Calculated properties

pentlandite FeCo8S8 by PBE (remark: doubtful: it includes the strain energy of another functional's geometry) => ΔHf -0.45 eV atom⁻¹
Cd5S4Se (11-20) surface (R3m, No. 160), 4.2 Å thick film by PBEsol => theoretical lowest direct band-gap energy E_dir 2.054 eV
Ga2Al4As2PSb3 (Pm, No. 6) by PBEsol => hole effective mass (harmonic mean over directions) 0.154 m_e, isotropic shear modulus μ (Hill approximation) 34.82 GPa, polycrystalline Young's modulus (Hill) 87.99 GPa, largest normal-mode wavenumber at the simulation cell's Brillouin-zone center 407.3 1/cm, mixing enthalpy with respect to Pm Ga2Al4As3Sb3 and Pm Ga2Al4P3Sb3 1.826 meV atom⁻¹, VRH Poisson's ratio 0.264
BaCaTiNbO6 (P4mm, No. 99) by PBE => DOS near EF (about ±0.4 eV) 0.214 states/eV per atom
Sn3PtS2Se6, two-dimensional (2D) nanosheet by PBEsol => ΔHf -0.37 eV atom⁻¹
Cu3Au-type MnNi3, C_i× center, in the nickel-rich limit, using a cell of 32 atoms by PBE => formation energy E_f 0.28 eV
NbSSe (R3m) by PBE+D3(BJ) => atomic volume 19.8 Å3/atom
RbFeS2 (C2/c), (001) surface, 4.8 Å film by HSE06 (remark: doubtful: this k-mesh is coarse for a metal) => ionization potential 5.05 eV
Nb4As3P (C2), Mo substituting for Nb (site 1 of 3), 1 in 16 by r²SCAN => substitutional energy 1.12 eV
orthorhombic Ag3Sn by PET-MAD-S 1.6 (machine-learned potential) => atomic volume 18.9 Å3/atom [expt.: volume 18.49 Å³/atom (diffraction)]
sodium bismuth sulfide (NaBiS2) (R-3m, No. 166), (11-20) slab, 4.1 Å thick film by optB88-vdW => conduction band minimum below the vacuum level 2.66 eV
WSnTe2Se2 (P-1, No. 2) by PBEsol => ΔHf -0.15 eV atom⁻¹
cobalt hafnium zirconium silicide (Co4HfZrSi4) (C2/m, No. 12), (010) slab, 3.7 Å thick film by PBE => DOS near EF (about ±0.2 eV) 0.899 states/eV per atom
niobium carbide (Nb4C3) (R-3m, No. 166) by RPBE => DOS near EF (about ±0.4 eV) 0.348 states/eV per atom
CaCdAsBr (11-20) surface (P-6m2, No. 187), 9.6 Å thick film by PBE+D3(BJ) => theoretical lowest direct band-gap energy E_dir 1.530 eV
Ga3AlP2As2 (11-20) surface (R3m, No. 160), 9.8 Å thick film by PBEsol => conduction band minimum below the vacuum level 4.47 eV